Simulation summary

Within r2SCAN+rVV10, ordered In0.75Ga0.25Se0.75S0.25 (P3m1) (+3% isotropic strain within the (0001) plane) is found to have a hole mass (harmonic mean over directions) of 0.131 m_e, an energy relative to the unstrained cell of 13.77 meV/atom and a mean in-plane stress, positive in tension of 2.559 GPa. Within PET-OMat-S+D3(BJ) (machine-learned potential), sulfur (P3221) (at 4.5 GPa) is found to have a volume of 19 Å³ per atom. In the lab, S (Fddd) at ambient pressure shows a volume of 25.52 Å³/atom (diffraction). ordered Sn0.5Si0.5O2 (P21) (at 7.5 GPa) was studied in DFT (PBE), where its volume equals 12 Å³ per atom. Within DFT (PBEsol), ordered Cd0.5Hg0.5InAlO4 (Pm) (-1.6% isotropic strain within the (001) plane) is found to have a calculated band gap of 0.4 eV. Within DFT (PBE), CuNi3 (Cmmm) is found to have a calculated band gap of 0.0 eV. GeSi2O6 (C222) was studied in rigid-ion Morse (force field), where its volume equals 15 Å³ per atom. Within DFT (PBEsol), B2La4N5 (C2/m) (ε_[100] = +0.8%, uniaxial) is found to have a volume of 15 Å³ per atom. BaSr2P2O8 (R-3m) (+4.5% biaxial strain in the (0001) plane, other dimensions held) was studied in DFT (PBE), where its electron effective mass equals 0.42 electron masses. Within DFT (PBEsol), LuO3Y (P3m1) (remark: doubtful) is found to have an electron effective mass of 0.79 electron masses. Within rVV10, AlB5P6 (P-62m) is found to have an electron effective mass of 0.30 electron masses. Within HSE06@PBE, AgO2Y (P63/mmc) (-1% isotropic strain within the (11-20) plane) is found to have a calculated smallest direct gap of 4.344 eV. Within DFT (PBE), Al2LaO6Y (P4/mmm) is found to have a volume of 11 Å³ per atom.